DFT (r2SCAN) predicts that indium nitride (InN<sub>3</sub>) (I4/mcm) has a volume of 16.7 Å³/atom.
DFT-PBE gives calcium telluride (CaTe<sub>2</sub>) (Pa-3) a formation energy of -1.02 eV/atom.
r²SCAN+U predicts that lanthanum yttrium manganese oxide (LaYMn<sub>2</sub>O<sub>6</sub>) (Pmc2<sub>1</sub>) has a theoretical least direct gap of 0.30 eV.
hybrid DFT (HSE06) predicts that ThP<sub>2</sub>S<sub>6</sub> (P4<sub>2</sub>/m) has a theoretical least direct gap of 3.65 eV.
r²SCAN+U gives lithium titanium oxide (Li<sub>5</sub>Ti<sub>3</sub>O<sub>8</sub>) (P2/m) a net magnetic moment of 0.00 μB/atom.
DFT-PBE gives potassium cobalt oxide (K<sub>3</sub>CoO<sub>2</sub>) (P4<sub>2</sub>/mnm) a largest atomic moment of 1.57 μB, a magnetisation of 0.17 T and a lead of parallel spins over the best other order of 0.0 meV per magnetic atom.
r²SCAN, contact part gives copper iron chloride (CuFeCl<sub>6</sub>) (P2/m) (element: Fe) a contact hyperfine field at Fe of 25.0 T.
r²SCAN, from the Fermi surface gives hafnium iridium germanide (Hf<sub>2</sub>IrGe) (Pmc2<sub>1</sub>) a mean plasma frequency of 2.80 eV.
r²SCAN+U gives iron ruthenium oxide (FeRuO<sub>4</sub>) (P2<sub>1</sub>/c) a shear modulus of 97 GPa and a Young's modulus of 252 GPa.
DFT (r2SCAN) predicts that silver lead oxide (Ag<sub>5</sub>Pb<sub>2</sub>O<sub>6</sub>) (P1) has a formation energy of -0.46 eV/atom.
DFT (r2SCAN) gives LiBF4 (P3121) a theoretical least direct gap of 9.45 eV.
hybrid DFT (HSE06) predicts that LaY2GaO6 (P21) has a theoretical band gap of 6.21 eV.
r²SCAN+rVV10 gives calcium yttrium sulfide (Ca<sub>2</sub>Y<sub>2</sub>S<sub>5</sub>) (Cmcm) a formation energy of -2.44 eV/atom.
the Hubbard-I limit (on PBEsol, with multiplets scaled to measurement) gives lithium europium fluoride (LiEuF<sub>3</sub>) (R-3c) a f ion's valence in the Hubbard-I limit of 2.
r²SCAN+U predicts that barium strontium iron oxide (BaSrFe<sub>4</sub>O<sub>8</sub>) (P-31m) has a largest altermagnetic splitting of 0.08 eV and a lead of the best altermagnetic order over the best other of 0.1 meV per magnetic atom.
DFT (r2SCAN) gives HfHO (P4/nmm) a formation energy of -1.80 eV/atom.
r²SCAN+rVV10 gives Cr(BF4)F (C2/c) a density of 2.96 g/cm³, an energy above competing phases of 33 meV/atom and a cohesive energy of 4.98 eV/atom.
DFT (r2SCAN) predicts that Zr6FeTe2 (P-62m) has a size of the spin polarisation at Fermi level of 0.0 %.
DFT (LDA) gives KRh2P2 (I4/mmm) a density of 5.46 g/cm³ and a states at Fermi level of 0.27 per eV per atom.
DFT (r2SCAN) gives manganese chromium oxide (MnCrO<sub>3</sub>) (Cc) a density of 5.23 g/cm³ and a cohesive energy of 5.27 eV/atom.
r²SCAN+rVV10 gives Ba<sub>2</sub>CrSbO<sub>6</sub> (P-6m2) a net magnetic moment of 0.00 μB/atom.
hybrid DFT (HSE06) predicts that the Rb-Ca-Tl compound RbCa<sub>2</sub>Tl (Fm-3m) has a theoretical band gap of 0.00 eV.
r²SCAN+rVV10 gives BrCl (P2) a volume of 32.5 Å³/atom.
r²SCAN+rVV10 predicts that the Ac-Au-Sn compound AcAuSn (P6<sub>3</sub>mc) has a net magnetic moment of 0.00 μB/atom.